Simulation summary

At the r2SCAN level, Hf3ON (space group R3m) (on the lattice of Hf3CN) shows a mean NN distance of 2.286 Å and an avg. NN distance at the O site (6 neighbors) of 2.334 Å.
According to PBEsol, NbPd2Pt (space group P4/mmm) (remark: without LO-TO splitting) has a highest Γ-point phonon frequency of 203 cm⁻¹.
According to HSE06, mercury tin lead arsenide (Hg2SnPbAs4) (space group I-42m) has a calculated energy band gap of 0.00 eV.
At the r²SCAN+rVV10 level, SiC (space group P-6m2) (remark: without LO-TO splitting) shows a highest Γ-point phonon frequency of 1025 cm⁻¹. As measured, SiC (3C (zinc blende), F-43m) has a highest zone-centre phonon of 797.5 cm⁻¹ (292 K, FTIR reflectance).
According to MACE-MPA-0 (machine-learned potential), intermetallic Sc2IrCu (space group Fm-3m) (under biaxial strain of +0.8% in the (110) plane) (remark: without LO-TO splitting) has a highest Γ-point phonon frequency of 209 cm⁻¹.
According to r2SCAN, intermetallic BaAuSn (space group P63/mmc) has a phonon-limited basal-plane resistivity at 300 K of 54.87 μΩ·cm, a c-axis electron-phonon resistivity at 300 K of 524.5 μΩ·cm, a λep of 0.792 and a mean free path of electrons at 300 K of 2.472 nm.
At the r2SCAN level, In3Al2P4Sb (space group R3m) (cell parameters taken from In3Ga2P4Sb) shows a mean NN distance of 2.481 Å and an avg. NN distance at the Al site (4 neighbors) of 2.454 Å.
At the PBEsol level, Ba4SbI2Cl3 (space group Cm) shows a ΔHf of -2.03 eV per atom.
At the r²SCAN+rVV10 level, intermetallic ScHfZnSn (space group P4mm) shows a ΔHf of -0.32 eV per atom.
At the PBEsol level, FrCsAgAlCl6 (space group F-43m) (remark: without LO-TO splitting) shows a highest Γ-point phonon frequency of 310 cm⁻¹.
According to WC, zinc blende MgS has a calculated energy band gap of 3.28 eV.
At the mBEEF level, InGaB2Sb4 (space group Amm2) shows a calculated energy band gap of 0.00 eV.
According to PBEsol, Hf2Ge2SeS (space group P4mm) has a highest Γ-point phonon frequency of the simulation cell of 272.9 cm⁻¹ and an alloy formation enthalpy from the P4/nmm parent compounds HfGeSe and HfGeS of 13.05 meV per atom.
According to PBEsol, HfV2SiC4 (space group P3m1) has an average volume per atom of 12.0 Å³ per atom.
According to PBEsol, BeAg2GeTe4 (space group I-42m) (cell parameters taken from BeAg2SnTe4) (remark: without LO-TO splitting) has a highest Γ-point phonon frequency of 412 cm⁻¹.
According to r2SCAN, Ni6Ge2Si (space group P-62m) has a density of states N(E) averaged over approximately EF ± 0.2 eV of 0.296 states/eV per atom.
At the LDA level, Hf2TaSe3Te3 (space group P3m1) (under biaxial strain of -3% in the (0001) plane) shows a density of states N(E) averaged over approximately EF ± 0.2 eV of 0.452 states/eV per atom.
According to LDA, InGaSb2Se2Te4 (space group Pm) (remark: doubtful: it includes the strain energy of another functional's geometry) has an alloy formation enthalpy from the R3m parent compounds InSbSeTe2 and GaSbSeTe2 of 1.112 meV per atom.
At the PBEsol level, magnesium mercury zinc sulfide (Mg2HgZn2S5) (space group I-4m2) (at 1.5 GPa) shows a static dielectric constant of 9.8.
According to r²SCAN+rVV10, intermetallic Ag2CuZn (space group P4mm) has a density of states N(E) averaged over approximately EF ± 0.2 eV of 0.262 states/eV per atom, an average Fermi velocity of 11.81 10⁵ m/s, a modulus of rigidity (Hill average) of 33.75 GPa, a Hill Young's modulus EH of 92.84 GPa, a single-crystal elastic constant C11 of 158.8 GPa and a single-crystal elastic constant C12 of 97.54 GPa.
At the PET-OMAD-S (machine-learned potential) level, rubidium palladium oxide (Rb2PdO2) (space group Immm) shows an average volume per atom of 17.6 Å³ per atom.
According to r2SCAN, B-V2O5 (space group C2/c) (+1.5% shear strain between [001] and [010]) (remark: without LO-TO splitting) has a highest Γ-point phonon frequency of 968 cm⁻¹. As measured, unstrained V2O5 (layered V2O5 (PDF 41-1426), Pmmn) has a highest zone-centre phonon of 996 cm⁻¹ (powder, operando Raman spectroscopy).
According to r2SCAN, intermetallic YPd2Ga (space group P63/mmc) (at 9 GPa) has a density of states N(E) averaged over approximately EF ± 0.2 eV of 0.495 states/eV per atom.
At the DD-r²SCANH level, scandium indium gallium nitride (Sc2InGaN4) (space group P3m1) (ε = +1.6% along [0001], all other strain components zero) shows a calculated direct band gap of 2.563 eV.
At the PET-OMat-S (machine-learned potential) level, intermetallic Ru3Ni2 (space group Cmmm) shows a modulus of rigidity (Hill average) of 118.6 GPa, a Hill Young's modulus EH of 307.0 GPa, a Poisson's ratio (Voigt–Reuss–Hill average) of 0.294, a vL (polycrystal) of 6.076 km/s, an aggregate shear-wave velocity VS of 3.284 km/s and an elastic Debye temperature θD of 467.7 K.
At the optPBE-vdW level, intermetallic VMo (space group Imma) (remark: doubtful: it includes the strain energy of another functional's geometry) shows a ΔHf of -0.12 eV per atom.
According to r2SCAN, barium hafnium zirconium oxide (Ba2HfZrO6) (space group P4/mmm) (under biaxial strain of -0.8% in the (001) plane) has a lattice constant a of 5.871 Å, a c-axis lattice parameter of 4.202 Å, a crystallographic density Dx of 7.341 g/cm^3, a mean NN distance of 2.248 Å, a shortest Zr–neighbor distance in the first coordination shell of 2.089 Å and a d_max from Zr to its first coordination shell of 2.101 Å.
According to SG4, La3O4At (space group P4/mmm) has a lowest q = 0 optical phonon frequency ν_opt (minus sign if imaginary) of 38.73 cm⁻¹, a one-third of the trace of the high-frequency dielectric tensor of 5.236, a n∞ (orientational average) of 2.288 and a refractive index difference ne − no of -0.203.
According to OFR2, niobium nitride (Nb2N) (space group Pnnm) has a density of states N(E) averaged over approximately EF ± 0.2 eV of 0.478 states/eV per atom.
According to PET-OMAD-S (machine-learned potential), indium telluride (In3Te) (space group R-3m) has a ΔHf of -0.10 eV per atom.
According to LDA, Cs2P2SO5 (space group Imm2) (remark: doubtful: it includes the strain energy of another functional's geometry) has a ΔHf of -2.14 eV per atom.
According to MACE-MPA-0 (machine-learned potential), BaSrSb2As2 (space group Pm) has a lowest q = 0 optical phonon frequency ν_opt (minus sign if imaginary) of 45.66 cm⁻¹.